Computed values

## CaPbCl4 (R-3m), (2,2) superlattice
PBEsol results
cell volume per atom: 26 Å3/atom

## Cr3Si-type V3Ni
PBEsol results
cell volume per atom: 12 Å3/atom

## Mn3Fe3Sn2 (P-6m2)
PBEsol results
cell volume per atom: 13 Å3/atom

## PdRuCo8 (P2/c), (2,2) superlattice
MACE-MPA-0 (machine-learned potential) results
cell volume per atom: 12 Å3/atom

## SnPbSeTe (P4/mmm)
SevenNet-l3i5 (machine-learned potential) results
cell volume per atom: 32 Å3/atom

## ordered Sn0.5Ge0.5Se0.5Te0.5 (P4mm)
PBEsol results
cell volume per atom: 27 Å3/atom

## ordered W0.5Mo0.5SeS (P-6m2), (4,4) superlattice
GFN1-xTB (tight binding) results
cell volume per atom: 18 Å3/atom

## YScIn2N4 (Cm)
r2SCAN results
cell volume per atom: 13 Å3/atom

## MgVAs2 (P63/mmc)
PET-OMat-S (machine-learned potential) results
cell volume per atom: 18 Å3/atom

## TiMo2RuCN (Imm2), (1,1) superlattice
PBEsol results
cell volume per atom: 12 Å3/atom

## fcc lead
LDA results
cell volume per atom: 29 Å3/atom
lab value: volume 30.33 Å³/atom (diffraction)

## WGeSi (I4mm)
PBE results
cell volume per atom: 15 Å3/atom

## ordered Si0.5Ge0.5 (Pmma), (2,2) superlattice
Tersoff (force field) results
cell volume per atom: 21 Å3/atom

## Pt2BiSn (P-6m2)
PBE results
cell volume per atom: 22 Å3/atom

## ordered LuAuSn0.5Ge0.5 (P3m1), (2,2) superlattice
rev-vdW-DF2 results
cell volume per atom: 21 Å3/atom

## PdPtGeSi (Pm), 1 + 1 superlattice
PET-OMAD-S (machine-learned potential) results
cell volume per atom: 15 Å3/atom

## silver gallium oxide (AgGaO2) (P3m1)
PBEsol results
cell volume per atom: 13 Å3/atom
lab value: AgGaO2 (Pna21): volume 13.59 Å³/atom (293 K, diffraction)

## ScInO3 (P63/mmc)
SevenNet-l3i5+D3(BJ) (machine-learned potential) results
cell volume per atom: 13 Å3/atom

## hexagonal cadmium sulfide
LDA results
cell volume per atom: 24 Å3/atom
lab value: volume 25.12 Å³/atom (diffraction)

## VW (Pm-3m), (1,1) superlattice
PET-OMat-S (machine-learned potential) results
cell volume per atom: 15 Å3/atom

## ZrSnHf2O8 (Cmmm), (1,1) superlattice
PBE results
cell volume per atom: 13 Å3/atom

## Zr2HfTaGe4 (Pmmm), 2 + 2 superlattice
PBE results
cell volume per atom: 19 Å3/atom

## TiNbC (P3m1)
PBE results
cell volume per atom: 14 Å3/atom

## ordered In0.5Al0.25Ga0.25P0.5As0.5 (Pm), (3,3) superlattice
LDA results
cell volume per atom: 24 Å3/atom

## Zr4H7O (P-43m)
PBE results
cell volume per atom: 10 Å3/atom

## InGa2P3 (P3m1)
PBEsol results
cell volume per atom: 22 Å3/atom

## W2TiRuIr4 (Pmm2), (1,1) superlattice
PET-MAD-S 1.6 (machine-learned potential) results
cell volume per atom: 15 Å3/atom

## LaGeSn (I-4m2)
PBE results
cell volume per atom: 28 Å3/atom

## PbSi2Ge3 (Imm2)
LDA results
cell volume per atom: 23 Å3/atom

## PdAuSn4Bi4 (P2221), (2,2) superlattice
r2SCAN results
cell volume per atom: 27 Å3/atom

## NbWMo6 (Pmmm), 2 + 2 superlattice
optB88-vdW results
cell volume per atom: 16 Å3/atom

## Ga2AsP (P-4m2), 2 + 2 superlattice
PBE results
cell volume per atom: 22 Å3/atom